Task: estimate the PBE+D3(BJ) result for NaHF2 in R-3m, rhombohedral (uniaxial [0001] strain of -2.4%).
Answer: calculated smallest direct gap 6.956 eV

Task: estimate the r2SCAN result for NbWAl6 in Cmmm, orthorhombic.
Answer: volume 15.2 Å³ per atom

Task: estimate the MACE-MPA-0 (machine-learned potential) result for alpha-NiS in P6_3/mmc, hexagonal ((0001) biaxial strain, ε = -1%).
Answer: volume 13.3 Å³ per atom
As measured, unstrained NiS (P63/mmc) has a volume of 13.60 Å³/atom (diffraction).

Task: estimate the PBE+U result for RbCrW2O8 in P-3m1, trigonal.
Answer: net moment 0.25 μB per atom

Q: What does RPBE give for VMoCl6 in P-31m, trigonal (keeping the VMoBr6 lattice)?
A: The density of states within about 0.2 eV of the Fermi level is 0.631 states/eV per atom, the spin polarisation near the Fermi level is 58.81 % and the largest spin moment on one atom is 2.006 μB.

Q: What does PBE0@PBE give for ordered Mg0.75Cd0.25S in P-43m, cubic ((111)-plane biaxial strain: -4.5%, cell clamped out of plane)?
A: The calculated band gap is 4.71 eV.

Task: estimate the PBEsol result for EuH2 in Fm-3m, cubic.
Answer: volume 13.7 Å³ per atom
In the lab, EuH2 (Pnma) shows a volume of 14.20 Å³/atom (diffraction).

Task: estimate the LDA result for AlB5P6 in Amm2 (at 6 GPa).
Answer: density of states within about 0.4 eV of the Fermi level 0.128 states/eV per atom

Task: estimate the HSE06 result for NaBiHf2O6 in P4mm, tetragonal.
Answer: calculated band gap 4.11 eV

Q: What does PBEsol give for periclase (MgO) ((001) biaxial strain, ε = +2.4%)?
A: The volume is 9.6 Å³ per atom.
In the lab, unstrained MgO (Fm-3m) shows a volume of 9.28 Å³/atom (77 K, diffraction).

Task: estimate the SevenNet-l3i5 (machine-learned potential) result for zinc-blende GaP in F-43m.
Answer: shear modulus (Hill average) 38.34 GPa, Young's modulus (Hill average) 97.82 GPa, elastic constant C11 108.0 GPa, elastic constant C12 54.98 GPa, elastic constant C44 49.13 GPa and Poisson's ratio (Hill average) 0.276
Experiment gives it a shear modulus of 56 GPa (polycrystal, 298 K), a Young's modulus of 140 GPa, a C11 of 141.2 GPa (cubic ZnS structure), a C12 of 63 GPa (cubic, single crystal, 298 K), a C44 of 70.47 GPa (zincblende, single crystal, 300 K, n-type, 1-8e16 cm-3) and a Poisson's ratio of 0.31 (single crystal).

Task: estimate the PBE+D3(BJ) result for HgZnS2 in P3m1 (+0.5% biaxial strain in the (10-10) plane).
Answer: lowest optical phonon at the zone centre (negative if imaginary) 27.32 cm⁻¹